Calculated properties

Compound; Space group; Case; Method; Volume [Å³ per atom]; expt.
CoAuSe₂; R3m; -; revPBE; 22; -
Au₃RbS₂; C2/m; under uniaxial strain of -1.5% in the [010] direction; MACE-MPA-0 (machine-learned potential); 30; -
D022 Pd₃V; I4/mmm; +1.2% isotropic strain within the (001) plane; DFT-PBEsol; 14; unstrained Pd3V (I4/mmm): volume 14.34 Å³/atom (diffraction)
FeMoTi₂; P2/m; under uniaxial strain of +2% in the [001] direction; DFT-PBE; 15; -
WAsI; P-6m2; at p = 2 GPa; DFT (LDA); 20; -
InMo₃Te₃; P6₃/m; +1.5% isotropic strain within the (0001) plane; DFT (LDA); 24; -
Pd2GeSi; Pmn21; +2% biaxial strain in the (100) plane; PET-OMat-S (machine-learned potential); 16; -
ordered Sn₀.₅Si₂.₅C; Cm; -; DFT-PBE; 17; -
Al₂PtCo; P4/mmm; -; CHGNet 0.3.0 (machine-learned potential); 13; -
ordered SnS₀.₅Se₀.₅; R-3m; -; PET-OMat-S (machine-learned potential); 26; -
Ti₃SrBa₂O₉; P4mm; +1% isotropic strain within the (100) plane; PET-MAD-S 1.6 (machine-learned potential); 13; -
wurtzite zinc monoselenide; P6₃mc; -; PET-MAD-S 1.6 (machine-learned potential); 23; volume 22.39 Å³/atom (diffraction)
MgNa₂GeO₄; C2/m; +3% isotropic strain within the (001) plane; DFT-PBEsol; 11; -
Pd₂BaSb₂; P4/mmm; +1% isotropic strain within the (001) plane; CHGNet 0.3.0 (machine-learned potential); 27; -
antifluorite dilithium telluride; -; at p = 1 GPa; PET-OMat-S (machine-learned potential); 22; Li2Te (Fm-3m) at ambient pressure: volume 22.93 Å³/atom (diffraction)
r-Al₂Ti; -; at p = 4 GPa; MACE-MPA-0 (machine-learned potential); 15; Al2Ti (Cmmm) at ambient pressure: volume 16.09 Å³/atom (diffraction)